Computed values

| Compound | Symmetry | measured | Functional | Remark | Formation energy [eV per atom] |
|---|---|---|---|---|---|
| La2Ni4P3 | I-4m2, no. 119 | - | HSE06 | - | -1.07 |
| CrIr2 | C2/m, no. 12 | - | LDA | - | -0.20 |
| Al8P7As | Fmm2, no. 42 | - | PET-OMAD-S+D3(BJ) (machine-learned potential) | - | -0.49 |
| K3Rb3H4F2 | C2, no. 5 | - | SevenNet-0 (machine-learned potential) | - | -0.98 |
| Ba2PtIrSb2 | P-6m2, no. 187 | - | MACE-MPA-0 (machine-learned potential) | - | -0.73 |
| Mn4CuTe8 | F-43m, no. 216 | - | mBEEF | doubtful: it includes the strain energy of another functional's geometry | -0.35 |
| Ta3W3Mo2 | Immm, no. 71 | - | r2SCAN | - | -0.12 |
| NaHO | P4/nmm, no. 129 | NaHO (rhombic, Cmcm): formation enthalpy -425 kJ/mol (298 K) | r²SCAN+D3(BJ) | - | -1.48 |
| Ge10SSeTe8 | C2/m | - | PBEsol | - | -0.10 |
| Ru2NiAl3 | P4/mmm, no. 123 | - | PET-OMat-S (machine-learned potential) | - | -0.67 |
| Hf2FeCd | P4/mmm | - | LDA | - | -0.21 |
| Rh3Cu2 | R-3m, no. 166 | - | PET-OMAD-S (machine-learned potential) | - | 0.03 |
| YbRuIn2 | Cmcm, no. 63 | - | rMS-RPBEl | doubtful: it includes the strain energy of another functional's geometry | -0.28 |
| C9H3F2NO2S | C2/c | - | r²SCAN+D3(BJ) | - | -0.33 |
| GaSbO4 | P1 | - | SOGGA | doubtful: it includes the strain energy of another functional's geometry | -1.54 |
| Hf2V | C2/m, no. 12 | - | PBEsol | - | 0.11 |
| TiPd6Bi | P4/mmm, no. 123 | - | r2SCAN | - | -0.44 |
| Mg2HfAsO6 | R3, no. 146 | - | SevenNet-0 (machine-learned potential) | - | -2.41 |
| Al4CO4 (aluminum tetraoxycarbide) | Cmc21, no. 36 | formation enthalpy -2303 kJ/mol (powder, 298.15 K, vapour pressure measurements) | TPSS | - | -2.38 |
| LuZr8 | P6/mmm, no. 191 | - | PBEsol | - | -0.02 |
| PbSn2ZnTe4 | P4mm, no. 99 | - | r2SCAN | - | -0.26 |
| Ga2Al2N3Sb | R3m, no. 160 | - | r2SCAN | - | -0.65 |
| Y2S2Te | Immm, no. 71 | - | PET-OMat-S (machine-learned potential) | - | -1.90 |
| BiHfZr2N4 | P2/m, no. 10 | - | vdW-DF3-opt1 | - | -1.16 |